Q: What does PBE+D3(BJ) give for beta-Si3N4 (P63/m)?
A: The formation energy from the elements is -1.29 eV atom⁻¹.
As measured, it has a formation enthalpy of -828 kJ/mol (powder, 298.15 K, fluorine combustion calorimetry).

Task: estimate the SCAN result for CaGaGeH (P3m1).
Answer: theoretical widest band gap in the vicinity of the Fermi level 0.625 eV and theoretical gap between the highest occupied and lowest unoccupied levels 0.625 eV

Q: What does GGA-PBEsol give for the (101) surface of ZnIn2 (I4/mcm) (6.3 Å film)?
A: The γ_surf is 0.59 J m⁻².

Q: What does GGA-PBEsol give for a neutral Sn interstitial in Ag9Ga2Sn (P-3) (36-atom cell) (remark: doubtful: the cell, or its vacuum, may be too small for this result)?
A: The DOS near E_F (about ±0.4 eV) is 0.289 states/eV per atom.

Task: estimate the PET-OMat-S+D3(BJ) (machine-learned potential) result for Ga2Al4AsPSb4 (P3m1).
Answer: cell volume per atom 26.3 Å³ per atom

Q: What does HSE give for a Ga dopant on a Zn site (Ga_Zn) in HgZnTe2 (P3m1) (11.1% Ga substitution)?
A: The net spin magnetic moment per cell is 0.999 μ_B and the maximum atom-resolved spin moment is 0.101 μ_B.

Task: estimate the rev-vdW-DF2 result for a (110)-oriented surface of MoReS2Te2 (Imm2) (10.2 Å thick film).
Answer: theoretical bandgap 0.20 eV

Task: estimate the PBE+D3 result for the (110) surface of chalcopyrite MgSiAs2 (I-42d) (12.6 Å film).
Answer: ionization energy 5.23 eV

Q: What does rev-vdW-DF2 give for TiPtSe3Te (Cm)?
A: The DOS near E_F (about ±0.2 eV) is 0.269 states/eV per atom.

Q: What does GGA-PBE give for the (100) surface of LaSbTe (P4/nmm) (4.4 Å film)?
A: The mean nearest-neighbour (NN) spacing is 3.069 Å, the separation of the film's two opposite outermost atomic planes is 3.778 Å and the closest atom–atom distance is 2.971 Å.

Q: What does GGA-PBEsol give for a (010)-oriented surface of RhCo4 (Immm) (5.2 Å thick film)?
A: The γ_surf is 2.88 J m⁻².

Q: What does GGA-PBE give for a (001)-oriented surface of CoNiAs2 (Pnnm) (5.4 Å thick film)?
A: The mean nearest-neighbour (NN) spacing is 2.313 Å, the separation of the film's two opposite outermost atomic planes is 3.648 Å and the closest atom–atom distance is 2.270 Å.

Q: What does PW91 give for the (001) surface of Ti4NbN5 (Immm) (22.8 Å film) (remark: doubtful: it includes the strain energy of another functional's geometry)?
A: The γ_surf is 2.69 J m⁻².

Task: estimate the GGA-PBE result for cubic SrHfO3 (Pm-3m).
Answer: highest Γ-point phonon frequency of the simulation cell 849.8 1/cm

Task: estimate the vdW-DF2 result for SnC3Si12 (P3m1) (remark: doubtful: it includes the strain energy of another functional's geometry).
Answer: enthalpy of mixing ΔH_mix from the P3m1 end members SnSi3 and CSi3 30.31 meV/atom

Q: What does GGA-PBE give for a (11-20)-oriented surface of ZrNbCN (P3m1) (4.7 Å thick film)?
A: The DOS near E_F (about ±0.2 eV) is 0.746 states/eV per atom.

Q: What does PBE+D3(BJ) give for BiVC2 (P3m1)?
A: The unit-cell parameter a is 3.464 Å, the lattice constant c is 11.79 Å, the density is 7.695 g/cm³, the mean nearest-neighbour (NN) spacing is 2.103 Å and the mean layer spacing is 11.79 Å.

Q: What does WC give for SnSi3O8 (C2) (remark: doubtful: it includes the strain energy of another functional's geometry)?
A: The formation energy from the elements is -2.40 eV atom⁻¹.

Q: What does r²SCAN give for a (001)-oriented surface of B33 ZrNi (10.0 Å thick film)?
A: The DOS near E_F (about ±0.2 eV) is 0.770 states/eV per atom.

Q: What does LDA give for a nanosheet of ZrSSe (Cm) (1 ML) (remark: doubtful: it includes the strain energy of another functional's geometry)?
A: The formation energy from the elements is -1.51 eV atom⁻¹.

Task: estimate the GGA-PBEsol result for a (100)-oriented surface of Fe6AlAsN2 (I-42m) (5.2 Å thick film) (remark: doubtful: it includes the strain energy of another functional's geometry).
Answer: γ_surf 2.09 J m⁻²

Q: What does GGA-PBEsol give for a (001)-oriented surface of 3C-Ag (16.2 Å thick film)?
A: The DOS near E_F (about ±0.2 eV) is 0.262 states/eV per atom.

Q: What does MACE-MPA-0 (machine-learned potential) give for rocksalt HoN?
A: The cell volume per atom is 14.5 Å³ per atom.
In the lab, it shows a volume of 14.44 Å³/atom (diffraction).

Q: What does r²SCAN give for the (110) surface of ScAlN2 (P4/mmm) (4.3 Å film)?
A: The CBM depth below vacuum is 2.14 eV.